DFT results

Within PBEsol, HfZr4Zn3 [P4/mmm] is found to have a calculated band gap of 0.00 eV.
NbTe2 [#160] was studied in optB88-vdW (remark: without LO-TO splitting), where its highest-frequency Γ mode without LO–TO splitting equals 224 cm⁻¹. In the lab, NbTe2 (monoclinic distorted 1T, C2/m) shows a highest zone-centre phonon of 254.1 cm⁻¹ (Raman spectroscopy).
Within PBEsol, AuKMgSe2 [#13] (remark: doubtful) is found to have a hole eff. mass (directional harmonic avg.) of 0.918 mₑ.
Within SevenNet-0 (machine-learned potential), In4AlP3Sb2 [Imm2] is found to have a lowest zone-centre optic mode frequency (negative when imaginary) of 34.94 cm⁻¹.
Within rVV10, Al3GaSe8 [#1] is found to have an electron effective mass m* of 0.26 mₑ.
Mg4SnZnO6 [P-3m1] was studied in HSE06, where its E_form equals -2.17 eV atom⁻¹.
NiY2Zn [#225] was studied in optB88-vdW, where its N(E) within ~0.2 eV of E_F equals 0.606 states/eV per atom and its Fermi velocity averaged over the Fermi surface equals 4.288 10⁵ m/s.
CsNO3 [#59] was studied in SOGGA (remark: without LO-TO splitting), where its highest-frequency Γ mode without LO–TO splitting equals 1424 cm⁻¹.
BrHfI5Rb2 [#107] was studied in r2SCAN (remark: without LO-TO splitting), where its highest-frequency Γ mode without LO–TO splitting equals 194 cm⁻¹.
Cs3RbSb2F10 [Amm2] was studied in r²SCAN+SOC (remark: doubtful: it includes the strain energy of another functional's geometry), where its E_form equals -2.83 eV atom⁻¹.
Al2CNOSc [#166] (ε_[11-20] = +3%, uniaxial) was studied in PBEsol (remark: without LO-TO splitting), where its highest-frequency Γ mode without LO–TO splitting equals 749 cm⁻¹.
Within PET-MAD-S 1.6 (machine-learned potential), Ag2Rb2SeTe [#187] is found to have a G_H of 15.84 GPa, a Hill Young's modulus E_H of 39.98 GPa, an elastic stiffness coefficient c11 of 67.01 GPa, an elastic stiffness coefficient c12 of 28.41 GPa, an elastic stiffness coefficient c13 of 13.16 GPa and an elastic stiffness coefficient c33 of 32.15 GPa.